Computed values

- HfW₂TiSi₄ (Pm, No. 6): DFT-PBEsol (remark: without LO-TO splitting) maximum zone-center phonon frequency (no LO-TO splitting) 430 cm⁻¹
- RbOsF₆ (R3̄m, No. 166): HSE12 isotropic shear modulus μ (Hill approximation) 6.06 GPa, Young's modulus E in the Hill approximation 15.79 GPa, elastic stiffness constant C11 25.22 GPa, elastic stiffness constant C12 11.96 GPa, elastic stiffness constant C13 6.46 GPa, elastic stiffness constant C33 21.71 GPa
- AuPd₂ (Fm3̄m, No. 225): rSCAN DOS within ~0.4 eV of EF 1.728 states/eV per atom
- Sc₂InGaN₄ (P2/m, No. 10): DFT-PBEsol calculated min. direct gap 1.792 eV
- BeCdSe₂ (Cm, No. 8), -2.25% (010) biaxial strain, out-of-plane dimension fixed: mBEEF calculated min. direct gap 2.475 eV
- Ga4AlP4As (Imm2): DFT-PBEsol volume 20.7 Å³/atom
- Ti2HgBr4 (C2/m): HSEsol calculated energy band gap 0.71 eV
- Pd2AuGaSn (P3m1): MACE-MPA-0 (machine-learned potential) wavenumber of the lowest-lying optical phonon at the Brillouin zone centre (negative if imaginary) 44.15 cm⁻¹
- HfP₂ (P6/mmm, No. 191): DFT-r2SCAN DOS within ~0.2 eV of EF 0.561 states/eV per atom, average Fermi velocity 8.207 10⁵ m/s
- Y₂AgGa (P4/mmm, No. 123): DFT-PBEsol (remark: without LO-TO splitting) maximum zone-center phonon frequency (no LO-TO splitting) 156 cm⁻¹
- rock salt HfN (Fm3̄m, No. 225), uniaxial strain ∥ [111]: -0.8%: vdW-DF3-opt1 DOS within ~0.2 eV of EF 0.299 states/eV per atom, average Fermi velocity 10.94 10⁵ m/s, strain-induced change in total energy 0.685 meV/atom, σ (uniaxial, tension positive) -2.446 GPa
- LaIr₂B₂N (I4/mmm, No. 139): DFT (LDA) volume 12.4 Å³/atom
- Ti3Mo4 (R-3m): DFT (LDA) calculated energy band gap 0.00 eV
- Na₂InGaSe₄ (I4̄, No. 82), pressure: 0.5 GPa: PET-OMat-S (machine-learned potential) wavenumber of the lowest-lying optical phonon at the Brillouin zone centre (negative if imaginary) 47.10 cm⁻¹
- Ti₂SnPtSe₈ (P2/m, No. 10): rVV10 bulk elastic modulus 40 GPa
- cubic Cs₂NaAlF₆ (Fm3̄m, No. 225), (001) in-plane biaxial strain of +2%: DFT-PBEsol strain-induced change in total energy 1.735 meV/atom, mean in-plane normal stress in the tension-positive convention 0.866 GPa
- AlB2-type CaSi2 (P6/mmm): BLYP volume 21.8 Å³/atom; vs experiment: CaSi2 (P-3m1): volume = 22.25 Å³/atom (diffraction)
- Ni3C (R-3c), -1% biaxial strain in the (10-10) plane: DFT-r2SCAN volume 9.5 Å³/atom
- BaAgZn₆ (P4/mmm, No. 123): DFT-HSE06 calculated energy band gap 0.00 eV
- LaBN₂ (R3̄m, No. 166), (101̄0) in-plane biaxial strain of -0.75%: DFT (LDA) calculated min. direct gap 3.081 eV
- YPtSn (P6₃mc, No. 186): DFT-r2SCAN wavenumber of the lowest-lying optical phonon at the Brillouin zone centre (negative if imaginary) 58.33 cm⁻¹
- Nb6VAl (Pm-3): DFT-PBEsol formation enthalpy -0.10 eV/atom
- YScSn (P4/nmm, No. 129): DFT-PBEsol bulk elastic modulus 70 GPa
- In2AlGaSe6 (P1), at 8 GPa: DFT-r2SCAN a-axis lattice constant 6.531 angstrom, cell length b 6.564 angstrom, c 6.575 angstrom, D_calc 5.713 g/cm³, nearest-neighbor distance averaged over all atoms 2.368 angstrom, shortest Al nearest-neighbour distance 2.285 angstrom